Au2SrSiS3Se (P1) by PBEsol (remark: doubtful) -> average high-frequency dielectric constant 7.161, n_avg (long-wavelength limit, mean over directions) 2.676
TiSiO4 (I-4m2) by HSE06 (remark: doubtful: it includes the strain energy of another functional's geometry) -> formation energy from the elements -3.09 eV/atom
Pb3Fe3Ru3TiHf2 (Imm2) by PBEsol -> calculated E_gap 0.00 eV
Ga5Al3Sb4As4 (Amm2), +1.5% uniaxial strain along [100] by B1WC -> calculated E_gap 0.86 eV
LiAgIn2Se3S (P1) by HSE06 -> maximum zone-centre phonon frequency ω_max of the modelled cell 339.3 cm^-1, mixing enthalpy with respect to I-4 LiAgIn2S4 and I-4 LiAgIn2Se4 2.056 meV per atom
HgIn2PbBr4 (mercury indium lead bromide) (C2/m) by PBEsol -> hole effective mass m_h* harmonically averaged over directions 0.472 m_0, Hill shear modulus 8.10 GPa, polycrystalline Young's modulus (Hill) 21.45 GPa, polycrystalline Poisson's ratio ν (Hill average) 0.325, polycrystalline longitudinal sound velocity 2.214 km/s
SnBa4GeSeS7 (P1) by MACE-MPA-0+D3(BJ) (machine-learned potential) -> K_0 33 GPa
CsIrTe2 (cesium iridium telluride) (R-3m), +2.25% uniaxial strain along [0001], other dimensions held by DD-r2SCANH -> calculated smallest direct gap 1.674 eV
VNbS3Te (P3m1) by SCAN+rVV10 -> formation energy from the elements -0.99 eV/atom
PbSn4O9 (lead tin oxide) (C2) by r2SCAN+rVV10 -> volume 15.4 Å3/atom
PbCdSn2Se4 (lead cadmium tin selenide) (P2/m), +1.6% biaxial strain in the (001) plane, other dimensions held by HISS (remark: doubtful: the cells may be in different spin or electronic states, so their differences needn't come from the stated change) -> strain energy per atom 3.320 meV per atom, ⟨σ_∥⟩ (tension positive) 1.331 GPa
Fr4AgBr3 (francium silver bromide) (Cmmm) by PET-MAD-S 1.6 (machine-learned potential) (remark: doubtful: it relaxed to a cell whose proportions differ from the given one's by over 8%) -> volume 49.8 Å3/atom
rock-salt CsF (Fm-3m), +2.25% biaxial strain in the (001) plane by PBEsol -> volume 27.1 Å3/atom; vs measured: unstrained CsF (Fm-3m): volume = 27.11 Å³/atom (diffraction)
AlZn2AgS2O2 (Fmm2) by SevenNet-l3i5+D3(BJ) (machine-learned potential) -> Hill shear modulus 21.94 GPa, polycrystalline Young's modulus (Hill) 60.37 GPa, maximum zone-centre phonon frequency ω_max of the modelled cell 692.3 cm^-1, mixing enthalpy with respect to I-42m AgZn2AlS4 and I-42m AgZn2AlO4 67.03 meV per atom, polycrystalline Poisson's ratio ν (Hill average) 0.376, polycrystalline longitudinal sound velocity 4.829 km/s
AlIn3SbAs3 (Pmm2) by PET-OMAD-S (machine-learned potential) -> volume 28.3 Å3/atom
Hg3MgSeTe3 (R3m) by PET-MAD-S 1.6 (machine-learned potential) -> Hill shear modulus 12.56 GPa, polycrystalline Young's modulus (Hill) 34.14 GPa, elastic constant C11 61.63 GPa, elastic constant C12 30.68 GPa, elastic constant C13 27.22 GPa, elastic constant C33 69.03 GPa
YPd2Al intermetallic (P6_3/mmc), +2.25% shear strain between [11-20] and [1-100] by WC -> calculated E_gap 0.00 eV
ReO3-type ZrCaF6, +0.8% biaxial strain in the (001) plane by MACE-MPA-0 (machine-learned potential) -> volume 20.5 Å3/atom
NiPdAg2O4 (nickel palladium silver oxide) (P2/m) by PBEsol (remark: doubtful: the cell and its end members may not have kept one structure) -> mixing enthalpy with respect to P2/m PdAgO2 and P2/m NiAgO2 29.30 meV per atom
RuIr7 (Fm-3m) by BEEF-vdW -> formation energy from the elements -0.02 eV/atom
MoTi3CN (Imm2) by r2SCAN -> volume 12.8 Å3/atom
TiNbAl intermetallic (Imm2) by PBEsol -> volume 16.5 Å3/atom
SrO (P63/mmc), started as P63/mmc by PBEsol (remark: without LO-TO splitting) -> highest optical phonon frequency at Γ 317 cm^-1; vs measured: SrO (Fm-3m): highest zone-centre phonon = 224.2 cm⁻¹ (TO mode)
Ga2AlN3 (gallium aluminum nitride) (C222_1) by LDA -> volume 10.9 Å3/atom